Compound, Space group, Case, Functional, Remark, Result, measured
MgNiCr4O8 (magnesium nickel chromium oxide), "F-43m, cubic", -, DFT (PBEsol), -, a 8.289 Å; volumetric mass density 4.886 g/cm3; mean nearest-neighbour (NN) spacing 1.971 Å; distance from oxygen to the closest atom in its first coordination shell 1.969 Å; longest O–X distance (X = first-shell neighbor) 1.977 Å, -
GeSb2S2Te2, -, "sheet, +0.8% biaxial strain in its plane", rVV10, -, "directionally averaged hole effective mass (harmonic mean) 1.564 m0; total energy per atom referenced to zero strain 0.944 meV atom⁻¹; average in-plane stress σ_2D (+ tensile, − compressive) 0.888 N/m", -
In3B5As8, Pm, -, r2SCAN meta-GGA, -, density of states N(E) averaged over approximately E_F ± 0.4 eV 0.232 states/eV per atom, -
ordered Ga0.75Al0.25N, "Cm, monoclinic", [001] axis strained uniaxially by +3%, HSE06@PBE, -, theoretical smallest valence-to-conduction band gap at the same k-point 3.530 eV, "Ga0.75Al0.25N (alloy, P63mc): band gap 3.95 eV (film, 106 nm, 300 K, spectroscopic ellipsometry)"
AlB3P4, "P-43m, cubic", +4.5% axial strain along [111] at fixed cross-section, MACE-MPA-0 (machine-learned potential), -, "total energy per atom referenced to zero strain 16.28 meV atom⁻¹; σ (uniaxial, tension positive) 8.277 GPa", -
SrO2 (strontium oxide), "I4/mmm, tetragonal", at the lattice parameters of BaO2, optB88-vdW, -, theoretical smallest valence-to-conduction band gap at the same k-point 2.658 eV, -
Ag3Cu3Sn2 intermetallic, "Pmm2, orthorhombic", "(100) in-plane biaxial strain of -1.5%, no out-of-plane cell relaxation", DFT (PBEsol), -, density of states N(E) averaged over approximately E_F ± 0.2 eV 0.259 states/eV per atom; total energy per atom referenced to zero strain 5.829 meV atom⁻¹; avg. in-plane stress (+ = tension) -3.831 GPa, -
WVN2 (tungsten vanadium nitride), "Pmm2, orthorhombic", at the lattice parameters of NbVN2, LAK, -, density of states N(E) averaged over approximately E_F ± 0.2 eV 0.545 states/eV per atom; mean carrier speed at the Fermi energy 3.585 10⁵ m/s, -
Pt6InBi intermetallic, "P4/mmm, tetragonal", [001] axis strained uniaxially by +0.75%, DFT (PBE), -, mean transverse normal strain -0.302 %, -
ordered Hf0.8Zr0.2C, "R-3m, rhombohedral", biaxially strained by -2% in the (0001) plane, PET-OMat-S (machine-learned potential), -, total energy per atom referenced to zero strain 15.83 meV atom⁻¹; avg. in-plane stress (+ = tension) -10.46 GPa, -
HfWSn2O8 (hafnium tungsten tin oxide), "Pmmm, orthorhombic", -, MACE-MPA-0 (machine-learned potential), without LO-TO splitting, highest optical phonon frequency at Γ 678 cm⁻¹, -
Ho2Mn6Fe11 intermetallic, "R-3m, rhombohedral", -, DFT (PBE), -, E_f 0.01 eV per atom, -
TaNb3VN5 (tantalum niobium vanadium nitride), "R3m, rhombohedral", at 6 gigapascals, TPSS, -, density of states N(E) averaged over approximately E_F ± 0.2 eV 0.526 states/eV per atom, -
Ni3In4, I4/mmm, -, DFT-LDA, -, average volume per atom 15.8 Å³ per atom, -
C, "Fd-3m, cubic", "(111) in-plane biaxial strain of +1%, no out-of-plane cell relaxation", non-SCC DFTB (tight binding), without LO-TO splitting, highest optical phonon frequency at Γ 1347 cm⁻¹, "unstrained C (diamond, Fd-3m): highest zone-centre phonon 1331 cm⁻¹ (Raman)"
TiMoC2 (titanium molybdenum carbide), "R-3m, rhombohedral", at 9 gigapascals, DFT (PBE), -, density of states N(E) averaged over approximately E_F ± 0.2 eV 0.323 states/eV per atom; mean carrier speed at the Fermi energy 5.404 10⁵ m/s, -
Tl2RbBiI6, Fm-3m, on the lattice of Cs2RbBiI6, DFT (PBEsol), -, mean nearest-neighbour (NN) spacing 3.373 Å; average distance from the Tl site to its 12 nearest neighbors 4.544 Å, -
Fe2SeTe, P-6m2, +3% uniaxial strain along [1-100], DFT (PBEsol), -, average volume per atom 16.3 Å³ per atom, -
alpha-MoB2, -, -, DFT (PBEsol), -, density of states N(E) averaged over approximately E_F ± 0.2 eV 0.484 states/eV per atom; mean carrier speed at the Fermi energy 6.524 10⁵ m/s, -
Ga2PAs, Cm, -, GFN1-xTB (tight binding), -, average volume per atom 23.2 Å³ per atom, -
2H delafossite CuGaO2, -, biaxially strained by +1.6% in the (0001) plane, GW (G0W0 from PBEsol), -, theoretical smallest valence-to-conduction band gap at the same k-point 2.559 eV, "unstrained CuGaO2 (Pna21): band gap 1.47 eV (powder, diffuse reflectance absorption edge)"
WMoPtSi3 (tungsten molybdenum platinum silicide), "Amm2, orthorhombic", -, MACE-MPA-0 (machine-learned potential), -, bulk modulus B 234 GPa, -
InSbPAs, "Pmm2, orthorhombic", -, DFT (PBE), -, volumetric mass density 5.814 g/cm3; mean nearest-neighbour (NN) spacing 2.674 Å; a 4.105 Å; unit-cell parameter b 5.510 Å; lattice constant c 4.324 Å; average distance from the Sb site to its 4 nearest neighbors 2.736 Å, -
anatase TiO2, -, +2% axial strain along [110] at fixed cross-section, SCAN, -, "total energy per atom referenced to zero strain 3.831 meV atom⁻¹; σ (uniaxial, tension positive) 6.417 GPa", -